DFT results

* (001) MnLiC surface (space group P4/nmm): r2SCAN specific surface energy 0.84 J/m2
* Bi4PoTe4Se (space group P2/m), start: HSE06: G0W0 from HSE06 with spin-orbit coupling G0W0 class margin 0.31 eV, signed inversion gap at the G0W0 level (negative when bands are inverted) -0.53 eV, lasting inversion energy E_inv at the G_0W_0 level -0.31 eV
* Ir₂Fe₂ZrY (space group Imm2): r2SCAN heat of formation -0.58 eV atom⁻¹
* HfFeP (space group Pnma), (013) surface, no spin: PBEsol specific surface energy 2.50 J/m2
* InSe (space group I4/mmm): r2SCAN D_calc 6.43 g/cc, energy relative to competing phases 76 meV atom⁻¹, crystal binding energy relative to isolated atoms 3.07 eV atom⁻¹, N(EF) 0.04 per eV per atom; vs expt.: InSe (phase not stated): density = 5560 kg/m³
* V₆Ta₂La₃SrNa₄O₂₄ (space group C2): r2SCAN D_calc 5.95 g/cc, energy relative to competing phases 25 meV atom⁻¹, crystal binding energy relative to isolated atoms 6.21 eV atom⁻¹, N(EF) 0.19 per eV per atom
* Ti₂ScCN₂ (space group Immm): r2SCAN magnetization M 0.00 μB/atom
* Ni₃GeS₅ (space group P2₁/c): r²SCAN+rVV10 heat of formation -0.36 eV atom⁻¹
* Fe5Ga3 (space group I4/mmm), (301) surface: r2SCAN specific surface energy 1.74 J/m2
* FeRe₃B₄ (space group P6̄m2): r2SCAN site magnetic moment (max.) 2.78 μ_B, energy of the lowest non-ferromagnetic order relative to the ferromagnetic state -128.9 meV per magnetic atom
* HfGeF8 (space group Cccm): r²SCAN+rVV10 D_calc 5.04 g/cc, energy relative to competing phases 14 meV atom⁻¹, crystal binding energy relative to isolated atoms 5.12 eV atom⁻¹
* WTaNaN₄ (space group P2₁): r2SCAN D_calc 7.25 g/cc, energy relative to competing phases 48 meV atom⁻¹, crystal binding energy relative to isolated atoms 5.96 eV atom⁻¹
* GaTiFe₂ (space group Fm3̄m): r2SCAN magnetization M 0.92 μB/atom
* SnLi₄Te₄ (space group Cmcm): HSEsol calculated E_gap 1.51 eV
* MnTlAs (space group P4/nmm): r2SCAN magnetization M 0.00 μB/atom
* Mn₄VH₅ (space group I4/m), double counting: fixed, bands: r2scan, kelvin: 600: r²SCAN+DMFT at 600 K with a fixed double counting, paramagnetic DMFT bandgap Eg in the PM phase 0.0 eV, largest dynamically screened local magnetic moment along a single axis in the paramagnetic phase (DMFT) 1.47 μ_B, max. local √⟨m_z²⟩ (DMFT) 2.46 μ_B
* Ni₁₀O₁₁H₂ (space group P3̄m1): r²SCAN+U+rVV10 shear modulus G 88 GPa, E-modulus 223 GPa
* Mn9RuSn2 (space group P-3m1): r2SCAN volume per atom 15.8 A^3/atom
* Mn₄ZnO₅ (space group I4̄): LDA+U spin-spiral twist rate from the generalised Bloch theorem 223 ° per nm
* AlV₂As₃ (space group Amm2): r²SCAN+rVV10 volume per atom 18.4 A^3/atom
* (010) CuNOF₄ surface (space group Cc): r²SCAN+U (remark: perhaps lowered by a distortion) specific surface energy 0.53 J/m2
* AgSc(TeO3)2 (space group P-3m1): TASK calculated Eg,dir^TASK − Eg,fund^TASK 0.08 eV
* AgGaTeS (space group Cc): r²SCAN+rVV10 magnetization M 0.00 μB/atom
* Bi₃Ag₅Sr (space group P2₁/m): r2SCAN volume per atom 25.2 A^3/atom
* Al₂Ge₂O₇ (space group P1̄): r²SCAN, at 300 K with vibrations equilibrium volume at 300 K (r2SCAN + phonons) 9.16 A^3/atom; vs expt.: Al2Ge2O7 (C2/c): volume = 11.39 Å³/atom (diffraction)
* Cr2(OH)3Cl3 (space group Fdd2): r²SCAN+U energy of the lowest non-altermagnetic order relative to the lowest altermagnetic order -0.4 meV per magnetic atom
* CdSr₂O₃ (space group P3̄m1): r²SCAN+rVV10 shear modulus G 49 GPa, E-modulus 128 GPa
* AuBO₂ (space group P2₁): r2SCAN D_calc 9.34 g/cc, energy relative to competing phases 46 meV atom⁻¹, crystal binding energy relative to isolated atoms 5.40 eV atom⁻¹, N(EF) 0.10 per eV per atom
* MgZrSe3 (space group P21/m): r²SCAN+rVV10 D_calc 4.89 g/cc, energy relative to competing phases 14 meV atom⁻¹, crystal binding energy relative to isolated atoms 4.70 eV atom⁻¹
* Pd₃BaSi₅ (space group Cm): r2SCAN volume per atom 18.7 A^3/atom
* Cu₃Y₂O₆ (space group P6/mmm): r²SCAN+U calculated minimum direct energy gap 0.46 eV
* Bi₂TeS₂ (space group Pnma): r²SCAN+rVV10 volume per atom 28.2 A^3/atom